Task: estimate the a learned potential, harmonic, on a structure that the potential relaxed and DFT didn't result for AlGeBr$_5$ (Pnma).
Answer: lowest zone-center optical phonon frequency (MLIP, imaginary shown as negative) -22 cm^-1, MLIP highest zone-center phonon frequency without the non-analytical correction 425 cm^-1, lowest vibrational wavenumber among modes that double the unit cell (machine-learned force field, negative when imaginary) -23 cm^-1, most negative phonon frequency (MLIP, 0 if no imaginary modes) -23 cm^-1 and upper limit of the phonon spectrum predicted by an ML potential 431 cm^-1

Task: estimate the DFT-r2SCAN result for CdScInO$_4$ (Pnma).
Answer: compression modulus 166 GPa

Task: estimate the DFT-r2SCAN result for Hf$_2$ZrB$_2$C$_2$ (R3m).
Answer: net magnetic moment μ 0.00 μB/atom

Q: What does strained cells' stresses (r²SCAN) give for NaSr$_2$Zr$_2$TaN$_6$ (C2/m) (temperature: 300, bands: hse06, carriers: electrons, doping: 19)?
A: The longitudinal elastic constant supplied to AMSET is 314 GPa.

Task: estimate the DFT-r2SCAN result for orthorhombic Al$_2$Mo$_3$O$_{12}$.
Answer: calculated lowest direct bandgap 4.27 eV

Task: estimate the TASK result for Li3CdGeP3 (Cc).
Answer: calculated TASK band gap indirectness (E$_{dir}$ − E$_g$) 0.24 eV

Task: estimate the DFT-HSE06 result for sillenite-type Bi$_{12}$TiO$_{20}$.
Answer: calculated E$_{gap}$ 3.64 eV
In experiments on it, the band gap is 3.1 eV (optical absorption edge).

Task: estimate the r²SCAN+rVV10 result for MoO$_2$Cl$_2$ (Fmm2).
Answer: density 3.17 g/cm^3, E$_{hull}$ (compound itself excluded from the hull) -36 meV/atom and cohesive energy 4.52 eV atom⁻¹
Experiment gives MoO2Cl2 (phase not stated) a density of 3.31 g/cm³ (290 K).

Q: What does r²SCAN+U+rVV10 give for Co3Pt4O8Cl6 (P-3)?
A: The formation energy per atom is -0.80 eV atom⁻¹.

Task: estimate the r²SCAN+rVV10 result for CuHgZnAlS$_4$ (I$\bar{4}$).
Answer: formation energy per atom -0.77 eV atom⁻¹

Q: What does r²SCAN+rVV10 give for PdBr2 (P21/c)?
A: The κ$_L$ along a at 300 K (BTE, r2SCAN) is 0.97 W m⁻¹ K⁻¹, the κ$_{ph}$(300 K) parallel to b from the Peierls–Boltzmann equation at the r²SCAN level is 1.35 W m⁻¹ K⁻¹, the c-axis lattice thermal conductivity at 300 K from the Boltzmann transport equation with r2SCAN is 1.98 W m⁻¹ K⁻¹, the mean free path above which phonons carry half of the heat at 300 K (Boltzmann transport, r²SCAN) is 17.9 nm, the average LTC at 300 K excluding isotope scattering, from r2SCAN Boltzmann transport calculations is 1.43 W m⁻¹ K⁻¹ and the fractional four-phonon contribution to the inverse lifetime of heat-carrying phonons at 300 K from Boltzmann transport theory at the r2SCAN level is 12.7 %.

Task: estimate the r²SCAN, of the electrons alone, at long wavelengths result for BaSeO3 (R3m).
Answer: birefringence 0.106 and refraction index 1.909

Q: What does DFT-r2SCAN give for a (0 1 1) slab of YReB$_2$ (Pnma)?
A: The work function Φ is 2.28 eV.

Q: What does DFT-HSE06 give for Rb$_2$Si$_2$O$_5$ (P2$_1$/c)?
A: The calculated E$_{gap}$ is 5.98 eV.

Task: estimate the r²SCAN+rVV10 result for BaIn$_4$Te$_7$ (Pmn2$_1$).
Answer: density 5.55 g/cm^3, E$_{hull}$ (compound itself excluded from the hull) 45 meV/atom and cohesive energy 3.22 eV atom⁻¹

Task: estimate the r²SCAN+rVV10 result for InAsS (Pnma).
Answer: density 5.04 g/cm^3, E$_{hull}$ (compound itself excluded from the hull) 19 meV/atom and cohesive energy 3.42 eV atom⁻¹

Q: What does DFT-PBEsol give for Co$_2$InP (Pmmn)?
A: The formation energy per atom is -0.47 eV atom⁻¹.

Q: What does r²SCAN+DMFT at 600 K give for BaRu$_4$O$_8$ (I4/m) (double counting: following, bands: r2scan, kelvin: 600)?
A: The relative change in ρ at one-tenth of the assumed scattering rate is 59 %.

Task: estimate the r²SCAN+rVV10 result for RbNbS$_2$ (P$\bar{6}$m2).
Answer: shear modulus of elasticity 49 GPa and E-modulus 121 GPa

Q: What does DFT-HSE06 give for K$_2$InHf$_2$O$_2$N$_3$ (R$\bar{3}$m)?
A: The net magnetic moment μ is 0.00 μB/atom.

Q: What does DFT-r2SCAN give for BaPbLa2Ga2O8 (P21)?
A: The formation energy per atom is -2.72 eV atom⁻¹.

Task: estimate the Eliashberg theory (on r²SCAN's linear response, with PBEsol's spin-orbit correction) result for Ba$_2$LaHg$_2$Zn (P4/mmm) (spin-orbit: if heavy).
Answer: r2SCAN superconducting transition temperature from isotropic Eliashberg theory including any spin-orbit correction 0.4 K, superconducting transition temperature from anisotropic Eliashberg theory in r2SCAN, including any correction for spin-orbit coupling 0.4 K, electron-phonon mass enhancement parameter λ at the r2SCAN level, after any spin-orbit coupling correction 0.49, r2SCAN logarithmically averaged phonon energy ħω_log, with the spin-orbit coupling correction if any 6.6 meV, Sommerfeld coefficient γ (r2SCAN, SOC-corrected where applicable) 12.67 mJ/(mol K²) and clean-limit λ$_L$ (r2SCAN, SOC-corrected where applicable) 61 nm

Task: estimate the DFT-HSE06 result for LaBi$_2$Te$_4$I (R3m).
Answer: calculated E$_{gap}$ 1.36 eV

Q: What does DFT-r2SCAN give for BePt$_4$S$_5$ (P$\bar{4}$m2)?
A: The formation energy per atom is -0.67 eV atom⁻¹.